Calculated properties

compound & symmetry & system & theory & remark & result & experiment \\
\hline
ordered Mg0.2Cd0.4Hg0.4S (100) & #119 & thickness t = 4.1 Å & HISS+SOC & - & VBM depth below vacuum 6.71 eV & - \\
ordered NbW0.5Mo0.5Se4 & #156 & V_Nb (q = 0) (site 2 of 2), 36-atom cell, μi = μi(pure element) & HSE06 hybrid DFT & doubtful: it includes the strain energy of another functional's geometry & E_form 5.42 eV & - \\
MgZrPdCu & F-43m & (110) surface, 6.8 Å film & DFT (PBEsol) & - & electron work function 3.84 eV & - \\
GdCu4In & #216 & V_Gd (q = 0), 24-atom cell, μi = μi(pure element) & r2SCAN meta-GGA & - & E_form 2.48 eV & - \\
WMo4Al & P-1 & - & r2SCAN meta-GGA & - & a-axis lattice constant 3.145 Å; b-axis lattice constant 5.190 Å; c 6.315 Å; mass per unit volume 10.62 g/cm^3; ⟨dNN⟩ 2.688 Å; mean nearest-neighbour (NN) distance of aluminum for a coordination number of 14 2.914 Å & - \\
D019 Fe3Ga & P63/mmc & Pd substituting for Fe, 1 in 18 & HISS & - & average DOS within approximately ±0.4 eV of the Fermi level 0.274 states/eV per atom; spin polarization near EF -21.09 %; net spin magnetisation per cell 48.39 Bohr magnetons; largest atomic spin magnetic moment 3.135 Bohr magnetons & - \\
MgCu2In & #194 & V_Cu (q = 0), supercell of 32 atoms & OFR2 & - & average DOS within approximately ±0.4 eV of the Fermi level 0.318 states/eV per atom & - \\
CrMn2Si & P4/mmm & (110) surface, 3.9 Å film & r2SCAN meta-GGA & doubtful & surface energy 1.17 J/m^2 & - \\
MgPd7As2Te2 & #139 & P_As, substitution level 1/4 & TM & - & average DOS within approximately ±0.4 eV of the Fermi level 0.409 states/eV per atom & - \\
CeCoSb2 & #129 & - & r2SCAN+SOC & doubtful & calculated band gap Eg 0.00 eV & - \\
Sr3Mg2Au3Sn (010) & #38 & thickness t = 13.5 Å & HSE06 hybrid DFT & doubtful: it includes the strain energy of another functional's geometry & surface energy 0.78 J/m^2 & - \\
MoRu2Co & P-6m2 & (11-20) surface, 5.4 Å film & r2SCAN+rVV10 & - & average DOS within approximately ±0.2 eV of the Fermi level 0.933 states/eV per atom; spin polarization near EF -12.88 %; largest atomic spin magnetic moment 2.196 Bohr magnetons & - \\
TiIrGa5 & #123 & Si_Ga (11-fold site), doped with 5% silicon & rev-vdW-DF2 & - & average DOS within approximately ±0.4 eV of the Fermi level 0.472 states/eV per atom & - \\
ThCr2Si2-type SrCo2Si2 (100) & - & thickness t = 5.8 Å & r2SCAN meta-GGA & - & surface energy 1.62 J/m^2 & - \\
MgB & #166 & B_i (q = 0), supercell of 52 atoms & r2SCAN meta-GGA & - & average DOS within approximately ±0.4 eV of the Fermi level 0.213 states/eV per atom & - \\
bismuth oxyselenide & #15 & - & r2SCAN meta-GGA & - & electron effective mass 0.32 m_e & Bi2O2Se (I4/mmm): electron mass = 0.37 m_e (along c) \\
Nb3Sb2Te5 & #217 & S_Te (4-fold site), substitution level 1/20 & DFT (PBEsol) & - & calculated largest spacing between adjacent energy levels near the Fermi level 0.829 eV; calculated gap between the highest occupied and lowest unoccupied levels 0.829 eV & - \\
VW4Si10 & #69 & - & rev-vdW-DF2 & - & average DOS within approximately ±0.4 eV of the Fermi level 0.226 states/eV per atom & - \\
YAlSi & - & (110)-cut slab, ~7 Å thick, indexed on the ordered crystal's axes, outermost Al replaced by Cd & r2SCAN meta-GGA & - & electron work function 3.95 eV & - \\
Sc4GeC2Bi & P-6m2 & B substituting for C, 1 in 8 & r2SCAN meta-GGA & - & a-axis lattice constant 3.415 Å; c 14.33 Å; average nearest-neighbor distance at the 6-coordinate dopant site 2.350 Å; relative change in mean atomic volume 1.549 % & - \\
SrBi2Al2O7 & #155 & Pb_Bi, substitution level 1/8 & DFT (PBEsol) & - & substitution energy E_sub 1.65 eV & - \\
Pd8InSn2 & Immm & - & HSEsol & - & average DOS within approximately ±0.4 eV of the Fermi level 0.252 states/eV per atom & - \\
BaZnGa2Al & #119 & Al_Zn (q = 0), 25-atom cell, μi = μi(pure element) & r2SCAN-L & doubtful: it includes the strain energy of another functional's geometry & E_form -0.16 eV & - \\
CeAl2Ge2 (11-20) & #164 & thickness t = 8.5 Å & DFT (PBEsol) & - & electron work function 3.81 eV & - \\
ZrFeCo4 & #216 & Zn_Fe, substitution level 1/4 & PET-OMat-S (machine-learned potential) & - & substitution energy E_sub -0.33 eV & - \\
Sc3PdNi2 & #123 & - & PET-OMat-S (machine-learned potential) & - & ΔEf -0.63 eV atom⁻¹ & - \\
MoAl5 & #167 & As_Al (next to 9 Al and 3 Mo), substitution level 1/40 & DFT (PBEsol) & - & average DOS within approximately ±0.4 eV of the Fermi level 0.289 states/eV per atom & - \\
orthorhombic calcium zirconium trioxide & - & K_Zr, substitution level 1/8 & HSE06 hybrid DFT & - & calculated largest spacing between adjacent energy levels near the Fermi level 2.779 eV; calculated gap between the highest occupied and lowest unoccupied levels 2.358 eV; net spin magnetisation per cell 3 Bohr magnetons; largest atomic spin magnetic moment 0.717 Bohr magnetons & - \\
Ti3W3Al2 & R32 & (10-10) surface, 6.1 Å film & DFT (PBEsol) & - & calculated band gap Eg 0.00 eV & - \\
MgBeZn2Te4 & #6 & - & PET-MAD-S 1.6 (machine-learned potential) & - & shear sound speed (polycrystalline) 2.127 km s⁻¹; elastic Debye temperature θD 232.2 K & - \\
KGeNO (100) & #29 & thickness t = 14.4 Å & GAM & doubtful: it includes the strain energy of another functional's geometry & surface energy 0.73 J/m^2 & - \\
IrPd2Te6 (10-10) & #162 & thickness t = 18.5 Å & vdW-DF2 & doubtful: it includes the strain energy of another functional's geometry & surface energy 0.59 J/m^2 & - \\